First-principles data

| Crystal | Symmetry | Case | Method | Remark | Result | measured |
|---|---|---|---|---|---|---|
| ordered InP0.5As0.5 | No. 115 | V_As× center, supercell size: 32 atoms, reference: pure elements | RPBE | doubtful: it includes the strain energy of another functional's geometry | formation energy E_f 2.05 eV | - |
| Ga2Al4PAs5 | P3m1 | Te substituting for As (site 5 of 5), 1 in 15 | PBE | doubtful: it includes the strain energy of another functional's geometry | substitutional energy 1.02 eV | - |
| tetragonal F2Pd | - | (001) surface plane, t_film = 3.5 Å | PBEsol | - | ⟨d_NN⟩ 1.931 angstrom; slab thickness d between the centres of the outermost atoms 1.576 angstrom; minimum nearest-neighbour distance 1.931 angstrom | - |
| InN3Sc2 | No. 12 | Pb_In center, Pb doping level: 25% | PBE | doubtful: the moment doesn't fit the electron count, so bands are partly filled on this k-mesh | M_tot per cell 0.889 μB; largest local magnetic moment (spin contribution) 0.445 μB | - |
| wurtzite SZn | - | Se_S center, 1-in-18 replacement | PBE | - | substitutional energy 0.28 eV | - |
| BeCd2Te3 | No. 156 | I_Te center (next to 3 Be and 1 Cd), 1-in-12 replacement | PW91 | doubtful: the moment doesn't fit the electron count, so bands are partly filled on this k-mesh | M_tot per cell 0.778 μB; largest local magnetic moment (spin contribution) 0.201 μB | - |
| AsO5V | No. 2 | - | PBE+D3(BJ) | - | atomic volume 14.9 A^3/atom | AsO5V (P21/c): volume = 11.92 Å³/atom (298 K, diffraction) |
| zinc-blende CdS | F-43m | (110) surface, 6.2 Å film | HSE06@PBE | - | theoretical minimum vertical band gap 2.670 eV | bulk CdS (sphalerite, F-43m): band gap = 2.4 eV |
| CoRuSi2 | No. 4 | - | PET-OMat-S (machine-learned potential) | - | G_VRH 94.50 GPa; modulus of elasticity (Hill average) 245.5 GPa | - |
| ordered AlP0.8As0.2 | No. 82 | - | HSE06 | - | theoretical bandgap 2.30 eV | - |
| wurtzite AlSb | No. 186 | (11-20) surface plane, t_film = 4.4 Å | PBE | - | theoretical bandgap 1.53 eV | bulk AlSb (F-43m): band gap = 1.6 eV (300 K) |
| SiTe2 | No. 164 | ultrathin sheet, layer number N = 1 | PBE+D3(BJ) | - | ⟨d_NN⟩ 2.710 angstrom; thickness between the outermost atoms 3.256 angstrom; unit-cell edge length a 3.752 angstrom | - |
| 1T-HfS2 | No. 164 | H_i× center, biaxially strained by +3% in the (0001) plane, cell of 27 atoms | PBE+D3(BJ) | - | largest local magnetic moment (spin contribution) 0.069 μB | - |
| L12 LuPd3 | - | - | PBE | - | density of electronic states g(E) within roughly 0.2 eV on either side of the Fermi level 0.557 states/eV per atom; average band velocity magnitude at E_F 4.184 10⁵ m/s | - |
| Al2NiPt | No. 4 | (100) surface plane, t_film = 14.2 Å | PBEsol | - | ⟨d_NN⟩ 2.455 angstrom; slab thickness d between the centres of the outermost atoms 12.43 angstrom; minimum nearest-neighbour distance 2.418 angstrom | - |
| GeSb2Se2Te2 | No. 160 | ultrathin sheet, layer number N = 1 | HSE06 | doubtful: the gap is so narrow that the bands may be crossed or inverted | theoretical minimum vertical band gap 0.061 eV | - |
| β-Li2O4S | - | (001) surface plane, t_film = 7.9 Å | HSE06@PBE | - | EA 0.85 eV | - |
| GeO4Zr | No. 65 | (010) surface plane, t_film = 16.7 Å | HSE06@PBE | - | theoretical minimum vertical band gap 2.887 eV | - |
| ordered Sc4.5Al4.5SN8 | No. 157 | widely separated impurity pair | LAK | doubtful: it includes the strain energy of another functional's geometry | pair binding energy (negative = bound) -0.105 eV | - |
| GaAlTe2 | P3m1 | - | r2SCAN+D3(BJ) | - | direction-averaged hole mass m_h (harmonic mean) 0.386 m_0 | - |
| rhombohedral CsGeCl3 | R3m | (11-20) surface, 3.9 Å film | SevenNet-l3i5+D3(BJ) (machine-learned potential) | - | surface energy 0.17 J/m2 | - |
| zircon-type AsO4Y | No. 141 | (110) surface plane, t_film = 5.0 Å | MS2 | - | EA 3.71 eV | - |
| ordered In0.5Al0.5N | No. 156 | (11-20) surface plane, t_film = 8.3 Å | PET-MAD-S 1.6 (machine-learned potential) | - | surface energy 1.54 J/m2 | - |
| Al3Li | - | thin film exposing the (100) face, ≈10 Å thick, Al → Pb substitution at the outermost Al sites | r²SCAN | - | density of electronic states g(E) within roughly 0.2 eV on either side of the Fermi level 0.368 states/eV per atom | - |
| GeNiPdSi | No. 31 | - | MACE-MPA-0 (machine-learned potential) | - | G_VRH 53.80 GPa; modulus of elasticity (Hill average) 142.8 GPa | - |
| ordered W0.5Mo0.5Te2 | No. 51 | ultrathin sheet, layer number N = 1 | rev-vdW-DF2 | - | theoretical bandgap 1.11 eV | - |
| TaNbWC3 | I4mm | (110) surface, 8.8 Å film | LDA | - | surface energy 1.77 J/m2 | - |
| ordered Cd0.5Hg0.5S0.5Se0.5 | No. 160 | (11-20) surface plane, t_film = 8.4 Å | PBE+D3 | - | EA 4.46 eV | - |
| ordered InAs0.8Sb0.2 | No. 119 | (100) surface plane, t_film = 6.6 Å | LDA | doubtful: it includes the strain energy of another functional's geometry | surface energy 0.66 J/m2 | - |
| face-centered cubic Rh | - | O_i× center, simulation box of 27 atoms | PBEsol | - | density of electronic states g(E) within roughly 0.4 eV on either side of the Fermi level 1.298 states/eV per atom | - |
| Sc2MgO4 | Fd-3m | neutral Mg vacancy, 28-atom cell | PBEsol | - | M_tot per cell 2 μB; largest local magnetic moment (spin contribution) 0.321 μB | - |
| AsBi2S3SbTe3 | - | ultrathin sheet | revTPSS | doubtful | ionisation energy 6.01 eV | - |